We ran HSE06 on Rb$_2$ReI$_2$Cl$_4$ (C2/m, No. 12) and found that its calculated bandgap energy is 2.83 eV.
We ran HSE06 on Zn$_3$FeInO$_6$ (R3m, No. 160) and found that its calculated bandgap energy is 3.06 eV.
We ran HSE06 on CdI2-type TiTe$_2$ and found that its calculated bandgap energy is 0.00 eV. Measurements on it find a band gap of 0 eV (metallic, no gap).
When CuIn$_3$P$_2$Te$_2$ (P-4m2, No. 115) is calculated with HSE06, the calculated bandgap energy is 0.81 eV.
When Ca2B5O9Cl·H2O (Cc) is calculated with HSE06, the calculated bandgap energy is 7.21 eV.
We ran r2SCAN on CoRuSn$_4$ (I422, No. 97) and found that its calculated bandgap energy is 0.00 eV.
When InAl$_2$Cl$_8$ (C2/m, No. 12) is calculated with HSE06, the calculated bandgap energy is 1.16 eV.
When Li4IrO5 (I4/m) is calculated with HSE06, the calculated bandgap energy is 1.89 eV.
We ran HSE06 on ZnFeCrO4 (Imma) and found that its calculated bandgap energy is 2.68 eV.
When NaPr2(SO4)2F3 (C2/c) is calculated with HSE06 (remark: 4f levels left out), the calculated bandgap energy is 8.18 eV.
When fresnoite-type (NH$_4$)$_2$V$_3$O$_8$ is calculated with HSE06, the calculated bandgap energy is 2.94 eV.
When Ca$_2$IrCu$_3$Ge$_4$ (P-4m2, No. 115) is calculated with r2SCAN, the calculated bandgap energy is 0.00 eV.
When TiGe (Pnma, No. 62) is calculated with HSE06, the calculated bandgap energy is 0.00 eV.
When Mg$_{30}$CoAlO$_{32}$ (P4/mmm, No. 123) is calculated with HSE06, the calculated bandgap energy is 2.63 eV.
We ran HSE06 on Sr$_3$As$_2$ (I-42d, No. 122) and found that its calculated bandgap energy is 0.48 eV.
When Sr$_{28}$In$_{11}$ (Imm2, No. 44) is calculated with r2SCAN, the calculated bandgap energy is 0.00 eV.
When ZnCo$_2$SbO$_6$ (P1, No. 1) is calculated with HSE06 (remark: In HSE06's run a moment on Co fell from 1.95 to 0.01 μB. In many like cases that we examined, a state that kept its moment lay lower in HSE06, so this gap may be a higher state's, and far off), the calculated bandgap energy is 3.14 eV.
When K$_2$PdF$_6$ (P-3m1, No. 164) is calculated with GW (G0W0 from r2SCAN), the calculated bandgap energy is 6.24 eV.
We ran HSE06 on sodium zinc scandium chloride (NaZnScCl6) (P-31c) and found that its calculated bandgap energy is 5.33 eV.
We ran r2SCAN on TiPSe (Immm) and found that its calculated bandgap energy is 0.00 eV.
We ran r2SCAN on NbVSb$_4$ (Cm, No. 8) and found that its calculated bandgap energy is 0.00 eV.
When BaCa$_2$F$_8$ (C2/m, No. 12) is calculated with HSE06, the calculated bandgap energy is 2.84 eV.
We ran HSE06 on Cs$_3$Th$_2$PuSe$_6$ (C2/m, No. 12) and found that its calculated bandgap energy is 0.00 eV.
When C$_{34}$H$_{26}$ (P-1, No. 2) is calculated with HSE06, the calculated bandgap energy is 3.00 eV.